* InZr7 in Fm-3m, no. 225: PBEsol lowest optical phonon frequency at Γ (imaginary shown as negative) 42.94 cm^-1
* copper(II) oxide in P4_2/mmc, no. 131, lattice fixed to that of AgO: MACE-MPA-0 (machine-learned potential) (remark: without LO-TO splitting) highest Γ-point phonon frequency 312 cm^-1 [experiment: unstrained CuO (monoclinic (tenorite), C2/c): highest zone-centre phonon = 625 cm⁻¹ (powder, 300 K, Raman spectroscopy)]
* Co2RhNb in P4/mmm, no. 123: HSE06 D(E) averaged from about 0.2 eV below to about 0.2 eV above EF 0.368 states/eV per atom, Fermi velocity averaged over the Fermi surface 5.149 10⁵ m/s, VRH shear modulus G 159.9 GPa, Hill Young's modulus EH 401.1 GPa, elastic stiffness c11 440.9 GPa, elastic stiffness c12 209.5 GPa
* L12 Cu3Pd, P = 3 GPa: r2SCAN computed band gap 0.00 eV [experiment: Cu3Pd (Fm-3m) at ambient pressure: band gap = 0 eV (a metal, no gap)]